First-principles data

1. cubic Pb$_{2}$FeNbO$_{6}$ [Fm-3m], +2.4% uniaxial strain along [110], other dimensions held: MVS (remark: not the ground state) largest spin moment on one atom 4.159 μB; vs experiment: unstrained PbFe0.5Nb0.5O3 (alloy, rhombohedral perovskite, R3): ordered moment = 0.8 μB (polycrystal, for Fe, 77 K, neutron diffraction)
2. scheelite-type SrMoO4 [I41/a], at 4 GPa: r²SCAN volume 14.0 Å³/atom; vs experiment: SrMoO4 (I41/a) at ambient pressure: volume = 14.71 Å³/atom (diffraction)